Simulation summary

Q: What does LDA give for Na3NbSe4 [#217]?
A: The elastic modulus C44 is 2.11 GPa and the Poisson's ratio ν_H in the Hill approximation is 0.407.

Q: What does PBEsol give for ordered Sn1.5GeSi0.5N4 [#12] (under uniaxial strain of -1% in the [001] direction)?
A: The total energy per atom referenced to zero strain is 1.209 meV per atom and the longitudinal stress in uniaxial tension (+) or compression (−) is -3.338 GPa.

Task: estimate the LDA (VWN) result for MnFe7 [#65].
Answer: total magnetic moment per atom 1.9 μ_B/atom

Q: What does LDA give for MoWO6 [P4mm] (-2.4% biaxial strain in the (001) plane)?
A: The total energy per atom referenced to zero strain is 20.92 meV per atom and the mean in-plane normal stress in the tension-positive convention is -9.989 GPa.

Task: estimate the PBEsol result for δ′-NbN [P63/mmc] (+1.6% uniaxial strain along [1-100]).
Answer: cell volume per atom 11 Å^3/atom
As measured, unstrained NbN (P63/mmc) has a volume of 10.55 Å³/atom (diffraction).

Q: What does AM05 give for ordered LiTa0.5Nb0.5O3 [#146] (ε_biax = +2.4% in the (0001) plane)?
A: The cell volume per atom is 11 Å^3/atom.

Task: estimate the PBE result for HfO2 [Pbca] (+1.6% biaxial strain in the (001) plane).
Answer: cell volume per atom 12 Å^3/atom
Measurements on unstrained HfO2 (Pbca) find a volume of 11.04 Å³/atom (diffraction).

Q: What does rev-vdW-DF2 give for a two-dimensional crystal of MnSiS3?
A: The ⟨d_NN⟩ is 2.321 Å, the thickness d from the bottommost to the topmost atom is 5.603 Å, the lattice constant a is 3.337 Å and the mean Mn-site bond distance (CN = 3) is 2.288 Å.

Task: estimate the RPBE result for MoRe [#156] (P = 8 GPa).
Answer: electronic density of states near the Fermi level (within about 0.2 eV) 1.107 states/eV per atom and average electron speed at the Fermi level 3.781 10⁵ m/s

Task: estimate the SevenNet-l3i5+D3(BJ) (machine-learned potential) result for ordered Hf0.25Zr0.75Se2 [#115].
Answer: cell volume per atom 24 Å^3/atom

Task: estimate the PBEsol result for K2TeO3 [P-3] (-4.5% biaxial strain in the (0001) plane, other dimensions held).
Answer: ⟨d_NN⟩ 2.124 Å, distance from oxygen to the closest atom in its first coordination shell 1.870 Å and first-shell O bond distance (max.) 1.870 Å

Task: estimate the HSE06@PBE result for scheelite strontium tungsten oxide [#88].
Answer: computed minimum vertical band gap 6.215 eV

Task: estimate the PET-OMat-S (machine-learned potential) result for TiTaNbC3 [#164] (P-3m1 site ordering, fraction of unlike pairs = 33%).
Answer: isotropic shear modulus μ (Hill approximation) 177.3 GPa, Young's modulus E in the Hill approximation 438.9 GPa, highest zone-center phonon frequency of the computed cell 681.1 1/cm and ΔE vs. P3m1 order 0.397 meV per atom

Task: estimate the PBEsol result for ordered SrHf0.5Ti0.5O3 [#123] (ε_biax = +3% in the (110) plane).
Answer: lattice constant a 5.688 Å, unit-cell parameter c 4.139 Å, density ρ 6.177 g cm⁻³, ⟨d_NN⟩ 2.159 Å, distance from strontium to the closest atom in its first coordination shell 2.844 Å and first-shell Sr bond distance (max.) 2.916 Å

Task: estimate the r2SCAN result for TiReSi [P-62m] (+2% uniaxial strain along [0001]).
Answer: cell volume per atom 14 Å^3/atom

Task: estimate the PBEsol result for CaMn2Sb2 [#164] (ε_biax = -2.4% in the (0001) plane).
Answer: lattice constant a 4.251 Å, unit-cell parameter c 7.534 Å, density ρ 5.541 g cm⁻³, ⟨d_NN⟩ 2.694 Å, distance from antimony to the closest atom in its first coordination shell 2.584 Å and first-shell Sb bond distance (max.) 2.672 Å
In the lab, unstrained CaMn2Sb2 (P-3m1) shows a = 4.536, c = 7.493 Å (single crystal, single-crystal XRD).